First-principles data

Q: What does r2SCAN give for NaSb (#194)?
A: The cell volume per atom is 36.6 A^3/atom.
In the lab, NaSb (P21/c) shows a volume of 29.80 Å³/atom (diffraction).

Q: What does PET-MAD-S 1.6 (machine-learned potential) give for SnCsI2Br perovskite (#123) (-1.5% uniaxial strain parallel to [100])?
A: The cell volume per atom is 44.6 A^3/atom.